Calculated properties

CsMgInAs2 [C2/m], neutral As vacancy (5-fold site), 30-atom cell by DFT-LDA => calculated widest gap in the density of states around EF 0.668 eV, calculated HOMO-LUMO gap 0.000 eV
Ti-Cu-Al compound Ti₇CuAl₆ [P2/m], Mo_Ti (site 2 of 4), 1 out of 14 by GGA-PBEsol => near-Fermi-level density of states (DOS, window half-width ≈ 0.4 eV) 0.881 states/eV per atom
Hf6ZrN7 [C2/m], neutral Zr-on-Hf antisite (site 3 of 3), 42-atom cell by r2SCAN meta-GGA => near-Fermi-level density of states (DOS, window half-width ≈ 0.4 eV) 0.302 states/eV per atom
Ca-Cu-Pd-Zn compound CaCu₂Pd₂Zn₂ [Imm2] by optB88-vdW (remark: doubtful: it includes the strain energy of another functional's geometry) => enthalpy of mixing ΔH_mix from the I4/mmm end members CaCu₄Zn₂ and CaPd₄Zn₂ -52.16 meV/atom
La-Pt-Al compound La₂PtAl [R3m], (112̄0) surface, thickness t = 13.6 Å by GGA-PBEsol => γ_surf 1.17 J m-2
β-Si₃N₄, Pt_Si, 1 out of 18 by HSE06 hybrid DFT => length of lattice vector a 7.563 Å, lattice constant c 2.912 Å, mean dopant-site bond length (CN = 4) 1.986 Å, volume change per atom 1.282 %
GaAl₃PAs₃ [P3m1], Ge_P, 1 out of 4 by DFT-LDA (remark: doubtful: it includes the strain energy of another functional's geometry) => substitutional energy 2.06 eV
Sc-Hf-Ru-Co compound ScHfRuCo [F4̄3m], (110) surface, thickness t = 6.7 Å by r2SCAN meta-GGA => avg. NN distance rNN 2.656 Å, film thickness measured between the outermost atomic centers 4.692 Å, minimum nearest-neighbour distance 2.566 Å
Hf-Zr-Zn compound HfZr₄Zn [P4/mmm], (110) surface, thickness t = 4.4 Å by GGA-PBEsol => near-Fermi-level density of states (DOS, window half-width ≈ 0.2 eV) 1.257 states/eV per atom
Ta7Ir6 [R-3m], (10-11) surface, 13.4 Å film by PET-OMat-S (machine-learned potential) => γ_surf 2.60 J m-2
Ta-Mn-Ru-Ga compound TaMnRuGa [F4̄3m] by r2SCAN meta-GGA => calculated electronic band gap 0.00 eV
GdHg, (110) film, about 13 Å thick by HSE06 hybrid DFT => magnetic moment 3.95 μB/atom
InGaAlSb₃ (indium gallium aluminum antimonide) [P2], Si_In, 1 out of 4 by GGA-PBEsol (remark: doubtful) => substitutional energy 1.01 eV
Nb12CuPb3 [Fm-3] by r2SCAN+SOC (remark: doubtful: it includes the strain energy of another functional's geometry) => enthalpy of mixing ΔH_mix from the Pm3̄n end members Nb₃Cu and Nb₃Pb 33.68 meV/atom
CaTaNO₂ [I4/mcm], (100) surface, thickness t = 5.4 Å by HSEsol => calculated minimum vertical band gap 3.641 eV; vs lab value: bulk CaTaNO2 (orthorhombic perovskite, Pnma): band gap = 2.47 eV (powder, UV-vis diffuse reflectance)
Ti-In-Ag-Al compound Ti₄InAg₅Al₆ [Fmmm] by MACE-MPA-0 (machine-learned potential) => bulk modulus 103 GPa
Mg-Ag-Al compound Mg₆AgAl [I4/mmm], (100) surface, thickness t = 6.7 Å by SG4 (remark: doubtful: it includes the strain energy of another functional's geometry) => γ_surf 0.89 J m-2
Cd₅HgS₄Se₂ [P3m1], Seᵢ[0], 36-site supercell, all Δμ = 0 relative to the elemental phases by PET-OMat-S (machine-learned potential) => E_form 1.35 eV
Cd₂HgZnTe₄ (cadmium mercury zinc telluride) [P4̄2m], Mn_Zn, 1 out of 4 by GGA-PBEsol => substitutional energy 0.91 eV
La₂AsBi [C2/m] by GGA-PBEsol => volume per atom 31.9 Å3/atom
TlIn₄I₅ (thallium indium iodide) [C2/m], Cd_In (site 2 of 2), 1 out of 12 by r2SCAN meta-GGA => calculated widest gap in the density of states around EF 0.731 eV, calculated HOMO-LUMO gap 0.461 eV
GaGeSb [P3̄m1] by rVV10 => near-Fermi-level density of states (DOS, window half-width ≈ 0.4 eV) 0.106 states/eV per atom
K2Cu3Ge5O14 [P-1] by r2SCAN meta-GGA => calculated widest gap in the density of states around EF 1.307 eV, calculated HOMO-LUMO gap 1.307 eV
Sn₂Ge₂SeTe₃ [R3m], Vac_Se[0], 32-site supercell, all Δμ = 0 relative to the elemental phases by DFT-LDA (remark: doubtful: it includes the strain energy of another functional's geometry) => E_form 2.68 eV
Pt-Pd-Cu compound Pt₈PdCu₂ [C2/m], (100) surface, thickness t = 13.4 Å by v2-sregTM => work function 5.15 eV
TaMoN [P4/nmm], Cd substituting for Ta, 1 in 8 by HSE06 hybrid DFT => substitutional energy 3.93 eV
Ca₂Ru₃O₈ (calcium ruthenium oxide) [P1], Ir_Ru (site 2 of 3), 1 out of 6 by DFT-LDA (remark: doubtful: it includes the strain energy of another functional's geometry) => substitutional energy 0.77 eV
Hf₂ZrO (hafnium zirconium oxide) [Pnna], (110) surface, thickness t = 9.4 Å by r2SCAN meta-GGA => γ_surf 2.20 J m-2
orthorhombic antiperovskite Sr₃SiO, (001) surface, thickness t = 7.0 Å by HSE12s => electron affinity (EA) 1.62 eV
Pb2PdCl6 [P21/c], (001) surface, 16.1 Å film by BEEF-vdW => electron affinity (EA) 5.02 eV
Hf₈CN₇ [P2/m], Vac_N[0] (site 1 of 5), 32-site supercell, all Δμ = 0 relative to the elemental phases by HSE06 hybrid DFT (remark: doubtful: it includes the strain energy of another functional's geometry) => E_form 3.24 eV
Hf₄CN₃ [P4/mmm], (110) surface, thickness t = 9.1 Å by r2SCAN meta-GGA => avg. NN distance rNN 2.173 Å, film thickness measured between the outermost atomic centers 7.081 Å, minimum nearest-neighbour distance 2.054 Å